Formula	Symmetry	System	measured	Functional	Remark	Result
ScInGaN3	No. 156	-2.4% biaxial strain in the (10-10) plane	-	PBEsol	-	calculated VBM–CBM gap 1.62 eV
CdZnSSe	P3m1	-3.6% uniaxial strain along [0001], other dimensions held	-	LDA	doubtful	energy difference ΔE with respect to the unstrained lattice 12.34 meV/atom
Ti4MoCN4	No. 44	+1.5% uniaxial strain along [010]	-	PBE	-	cell volume per atom 9.9 Å3/atom
NaAgClBr	No. 160	-	-	PBEsol	-	me* 0.29 m₀
Sr2HfRuO6	No. 12	-	-	SevenNet-0 (machine-learned potential)	-	formation enthalpy -2.60 eV per atom
K4HgP2	No. 166	-	a = 5.671, c = 26.977 Å (diffraction)	PBEsol	-	density 2.849 g cm⁻³; mean NN distance 2.891 Å; a 5.608 Å; average Hg-site bond length (2 nearest neighbors) 2.389 Å
Mo2Al	No. 139	on the lattice of Cr2Al	-	LAK	-	mean density of states in a window of roughly ±0.2 eV centred on EF 0.914 states/eV per atom; Fermi-surface average of vF 3.288 10⁵ m/s
MgSiSb2	No. 33	-	-	PBEsol+D3(BJ)	-	calculated VBM–CBM gap 0.70 eV